- tetragonal NbZrSi2O8 [I-4m2]: SevenNet-l3i5 (machine-learned potential) E_form -2.81 eV atom⁻¹
- HgZnPI [Pmm2], +2% biaxial strain in the (001) plane, other dimensions held: PET-OMAD-S (machine-learned potential) total energy per atom referenced to zero strain 6.841 meV atom⁻¹, mean in-plane stress σ∥ (positive = tensile) 1.869 GPa
- monoclinic Sb2AlP3 [Cm]: DFT-PBEsol E_form -0.03 eV atom⁻¹
- monoclinic GaAlO3 [Cm], (001) biaxial strain, ε = +0.75%: HSE06@PBE computed Eg^dir 5.061 eV [experiment: GaAlO3 (alloy, R-3c): band gap = 6.45 eV (film, XPS energy-loss onset)]
- Si5Ge7 [Cm], at 3 GPa: DFT (LDA) volume per atom 20.1 Å³/atom
- trigonal Pr2O3 [P-3m1]: DFT-PBEsol volume per atom 14.5 Å³/atom [experiment: Pr2O3 (P321): volume = 15.40 Å³/atom (diffraction)]
- ZrSSe, sheet: DFT (r2SCAN) ionization energy 6.23 eV
- orthorhombic TiTa2NbO8 [Imm2]: DFT-PBEsol volume per atom 11.4 Å³/atom
- tetragonal Re3MoO12 [I4mm], at p = 6 GPa: r2SCAN+rVV10 (remark: doubtful) density of electronic states g(E) within roughly 0.4 eV on either side of the Fermi level 0.181 states/eV per atom
- MgHg2ZnO4 [Pmmm], at 8 GPa: BLYP volume per atom 12.6 Å³/atom
- orthorhombic MnGeP3 [Pnma]: DFT-PBE E_form -0.14 eV atom⁻¹
- monoclinic SnSi2C3 [Cm], (001) biaxial strain, ε = +1.5%: DFT-PBE hole effective mass (harmonic mean over directions) 0.439 m_e, total energy per atom referenced to zero strain 7.381 meV atom⁻¹, mean in-plane stress σ∥ (positive = tensile) 6.185 GPa